Within HSE06, BaSrAl2Ge2N6 [Pmc2_1] is found to have a formation energy from the elements of -0.85 eV/atom.
zirconium monosilicide [I4_1/amd] (elements: metals) was studied in r2SCAN, where its lowest energy change on exchanging the positions of two dissimilar atoms equals 5.45 eV.
Within r2SCAN, PdPtGa2Al [P3m1] is found to have a crystal density of 9.65 g cm⁻³, an E_compound − E_competing phases of 32 meV/atom, an atomisation energy per atom of 4.53 eV/atom and a Fermi-level density of states of 0.19 per eV per atom.
Within HSE06, HgZn2Be2S5 [C2] is found to have a calculated direct gap Eg^dir of 3.36 eV.
Ta3FeCo8 [C2/m] was studied in r2SCAN, where its magnetic moment equals 0.54 μ_B/atom.
Within r2SCAN, the (001) surface plane of SrLaAlTaO5N [Imm2] (remark: may be polar) is found to have a surface energy σ of 1.72 J/m².
2H-YCuO2 [P6_3/mmc] was studied in HSE06, where its calculated direct gap Eg^dir equals 4.06 eV.
Within HSE06 with spin-orbit coupling where it matters, over all directions, rock-salt radium oxide is found to have an average electron effective mass of 0.49 m₀.
Within the study of adsorption in HSE06+D4 (starting from r2SCAN's structures), the (100) surface plane of LiBaAgSiO4 [I-4] (slab: large) is found to have a ΔE_ads(CO) at the HSE06-D4 level of -1.13 eV.
Cs6CaGe8 [Pa-3] was studied in HSE06, where its calculated band gap equals 2.23 eV.
Within r2SCAN+rVV10, AgInI2 [I4/mcm] is found to have a formation energy from the elements of -0.39 eV/atom.
CdBe3Se4 [P2_1] was studied in r2SCAN+rVV10, where its formation energy from the elements equals -0.86 eV/atom.
Within HSE06, as a correction to r2SCAN+rVV10, the (0001) surface plane of InAlGe2Se2 [R3m] (against: TiO2) (remark: from the mean of two unlike faces) is found to have a HSE06 ionization potential of 5.29 eV and an electron affinity χ calculated with HSE06 of 4.00 eV.
Within r2SCAN+U, molybdic oxide [P2_13] is found to have a shear modulus G of 26 GPa and a Young's modulus E of 69 GPa.
Within r2SCAN, Zr5Si3N [P6_3/mcm] is found to have a surface energy γ of the lowest-energy face in its most stable termination of 1.84 J/m² and a work function ϕ of the energetically favoured termination of the easiest-to-form crystal face of 3.55 eV.
Within r2SCAN, the (110) surface plane of BaTa2Se4 [Pbcm] is found to have a surface energy σ of 0.60 J/m².
PbZr3N2 [P-6m2] was studied in r2SCAN, where its magnetic moment equals 0.00 μ_B/atom.
Within r2SCAN+U, Li4Co5Ge3O16 [P2] (remark: the crystal is unstable) is found to have a decomposition energy per O2 released of -0.04 eV per molecule.
The (100) surface plane of (NH4)3NaSn4F12 [P1] was studied in r2SCAN, where its surface energy σ equals 0.19 J/m².
Within a learned potential, on a structure that the potential relaxed and DFT didn't, K2CaPdTeO6 [C2/c] is found to have a mean atomic volume of the structure optimised with a machine-learned potential and not with DFT of 14.35 Å³/atom, a ΔEf with both energy and relaxation from an ML potential instead of DFT of -1.726 eV/atom and an energy relative to competing phases from a machine-learning potential, on a geometry optimized with the potential but not with DFT of 58 meV/atom.
MgPdTe [F-43m] was studied in r2SCAN+rVV10, where its crystal density equals 6.75 g cm⁻³, its atomisation energy per atom equals 3.66 eV/atom and its Fermi-level density of states equals 0.032 per eV per atom.
Within HSE06, Ba6Cu4Sc3InO10S4 [Amm2] is found to have a calculated band gap of 2.96 eV. Experiment gives Ba3Sc1.5In0.5O5Cu2S2 (alloy, I4/mmm) a band gap of 2.8 eV (diffuse reflectance).
CaPuO4 [C2/m] was studied in HSE06, where its formation energy from the elements equals -2.68 eV/atom.
Within r2SCAN, the (01-1) surface plane of CsRbPbS3 [P-1] is found to have a surface energy σ of 0.14 J/m².